Simulation summary

At the DFT-PBE level, a sheet of gallium(II) sulfide (uniaxially strained in-plane by +0.5%, normal to a shortest lattice vector) (remark: without LO-TO splitting) shows a highest optical phonon frequency at Γ of 356 cm-1.
At the DFT-r2SCAN level, WO3 (space group Pm-3m) (-3% uniaxial strain along [110]) (remark: without LO-TO splitting) shows a highest optical phonon frequency at Γ of 642 cm-1.
According to GFN1-xTB (tight binding), cubic indium(III) arsenide (space group F4̄3m) (-1.5% (001) biaxial strain) (remark: without LO-TO splitting) has a highest optical phonon frequency at Γ of 234 cm-1. As measured, unstrained InAs (zinc blende, F-43m) has a highest zone-centre phonon of 218.7 cm⁻¹ (300 K, micro-Raman backscattering).
At the DFT-PBEsol level, ordered W₀.₅Mo₀.₅O₃ (space group P4/nmm) (remark: without LO-TO splitting) shows a highest optical phonon frequency at Γ of 1044 cm-1.